{"compound": "V2CrCo6Al3", "space_group": "Immm", "method": "r2SCAN", "mean V–neighbor distance (8 nearest neighbors) [Å]": 2.455}
{"compound": "SrInSiH", "space_group": "P3m1", "method": "HSE06", "density ρ [g/cm³]": 4.483, "⟨d_NN⟩ [Å]": 2.272, "unit cell dimension a [Å]": 4.391, "unit cell dimension c [Å]": 5.137, "mean bond length between the Si site and its 3 nearest neighbours [Å]": 2.610}
{"compound": "VNb2N3", "space_group": "Cm", "system": "on the lattice of TaNb2N3", "method": "PBEsol", "electronic DOS in a window of about ±0.2 eV centered on the Fermi energy [states/eV per atom]": 0.165}
{"compound": "Rb2LiTlCl6", "space_group": "Fm-3m", "method": "r2SCAN", "remark": "without LO-TO splitting", "maximum zone-center phonon frequency (no LO-TO splitting) [cm-1]": 281}
{"compound": "Ti2Ru3PtAl2", "space_group": "I-4m2", "method": "PBEsol", "remark": "without LO-TO splitting", "maximum zone-center phonon frequency (no LO-TO splitting) [cm-1]": 409}
{"compound": "scheelite-type CaMoO4", "system": "-0.5% (110) biaxial strain", "method": "PBEsol", "remark": "without LO-TO splitting", "maximum zone-center phonon frequency (no LO-TO splitting) [cm-1]": 880, "measured": "unstrained CaMoO4 (I41/a): highest zone-centre phonon = 879 cm⁻¹ (spontaneous Raman)"}
{"compound": "Ti2V2Ir", "space_group": "I4/mmm", "method": "GAM", "ΔH_f [eV atom⁻¹]": -0.37}
{"compound": "Cs3KRb2Au3F3", "space_group": "Cm", "method": "r2SCAN", "remark": "doubtful", "orientationally averaged effective hole mass (harmonic average) [m_e]": 1.161}
{"compound": "Fr2CsAgF6", "space_group": "Fm-3m", "method": "PBEsol", "average volume per atom [A^3/atom]": 22.1}
{"compound": "OsGa3", "space_group": "P4_2/mnm", "system": "+1.2% (001) biaxial strain", "method": "PBEsol", "remark": "without LO-TO splitting", "maximum zone-center phonon frequency (no LO-TO splitting) [cm-1]": 293}
{"compound": "BiSbO4", "space_group": "I4_1/a", "method": "SG4", "m_e* [m_e]": 0.75}
{"compound": "Ag5Sn", "space_group": "P-62m", "method": "SG4", "ΔH_f [eV atom⁻¹]": -0.06}
{"compound": "InNbO4", "space_group": "F-43m", "method": "HSE06", "average volume per atom [A^3/atom]": 29.1, "measured": "InNbO4 (P2/c): volume = 11.96 Å³/atom (diffraction)"}
{"compound": "Cd4Zn2Se5Te", "space_group": "Cm", "method": "PBEsol", "θ_D^el [K]": 198.2}
{"compound": "ordered Sn0.5Ge0.5O", "space_group": "P4/nmm", "system": "+2% uniaxial strain parallel to [100]", "method": "rVV10", "E(ε) − E(0) [meV per atom]": 0.130, "uniaxial stress σ (positive in tension) [GPa]": 0.131}
{"compound": "TeAsCl", "space_group": "P63mc", "method": "GAM", "remark": "doubtful: it includes the strain energy of another functional's geometry", "ΔH_f [eV atom⁻¹]": -0.26}
{"compound": "MgGeTe2", "space_group": "P6_3mc", "method": "r2SCAN+rVV10", "lowest optical phonon frequency at Γ (imaginary shown as negative) [cm-1]": 10.01}
{"compound": "Mg4NbVAs6", "space_group": "Cm", "method": "r2SCAN", "remark": "without LO-TO splitting", "maximum zone-center phonon frequency (no LO-TO splitting) [cm-1]": 304}
{"compound": "TiP4", "space_group": "C2/m", "system": "on the lattice of VP4", "method": "HSE06", "calculated energy band gap [eV]": 0.00}
{"compound": "Ag2ZnF4", "space_group": "I-4", "method": "SevenNet-0 (machine-learned potential)", "K_0 [GPa]": 17}
{"compound": "Cs2Al2P2S", "space_group": "C2/m", "method": "PET-OMat-S (machine-learned potential)", "K_0 [GPa]": 25}
{"compound": "TiVGe", "space_group": "P4/nmm", "method": "MS0", "ΔH_f [eV atom⁻¹]": -0.67}
{"compound": "MgCdPb2P4", "space_group": "I-4", "method": "PBEsol", "C44 [GPa]": 32.31, "isotropic Poisson ratio (VRH)": 0.314, "v_L (polycrystal) [km s⁻¹]": 4.018, "transverse acoustic velocity v_T in polycrystalline form [km s⁻¹]": 2.092, "θ_D^el [K]": 234.2}
{"compound": "In3GaAl2N6", "space_group": "P3m1", "method": "optPBE-vdW", "C13 [GPa]": 82.13, "C33 [GPa]": 301.2, "C44 [GPa]": 58.19, "isotropic Poisson ratio (VRH)": 0.288, "hardness (Vickers, empirical estimate) [GPa]": 10.77, "v_L (polycrystal) [km s⁻¹]": 6.519}
{"compound": "GaAl2BN4", "space_group": "I-4", "system": "-3% (001) biaxial strain", "method": "AM05", "E(ε) − E(0) [meV per atom]": 19.84, "mean in-plane stress σ_∥ (positive = tensile) [GPa]": -11.52}
{"compound": "LiCuSc2S4", "space_group": "I-42m", "method": "PBEsol", "remark": "without LO-TO splitting", "maximum zone-center phonon frequency (no LO-TO splitting) [cm-1]": 356}
{"compound": "LaCu3B", "space_group": "Pm-3m", "system": "at the lattice parameters of LaRh3B", "method": "r2SCAN", "calculated energy band gap [eV]": 0.00}
{"compound": "InCdGaF6", "space_group": "P312", "system": "+3.6% (0001) biaxial strain", "method": "evGW0@r2SCAN", "calculated smallest direct gap [eV]": 5.774}
{"compound": "HfCu2", "space_group": "P6/mmm", "system": "+0.75% (0001) biaxial strain", "method": "PBEsol", "electronic DOS in a window of about ±0.2 eV centered on the Fermi energy [states/eV per atom]": 0.504, "mean carrier speed at the Fermi energy [10⁵ m/s]": 4.479, "mean in-plane stress σ_∥ (positive = tensile) [GPa]": 1.637}
{"compound": "HfZn5", "space_group": "Cmmm", "method": "HSE06", "remark": "without LO-TO splitting", "maximum zone-center phonon frequency (no LO-TO splitting) [cm-1]": 194}
{"compound": "Ca2AgIn", "space_group": "P4/mmm", "method": "r2SCAN-L", "ΔH_f [eV atom⁻¹]": -0.39}
{"compound": "BaEu4La", "space_group": "P4/mmm", "method": "PBEsol", "electronic DOS in a window of about ±0.2 eV centered on the Fermi energy [states/eV per atom]": 1.772, "spin polarization ratio near the Fermi energy [%]": 36.34, "shear modulus (VRH average) [GPa]": 9.85, "E_Hill [GPa]": 24.59, "C11 [GPa]": 36.24, "C12 [GPa]": -0.82}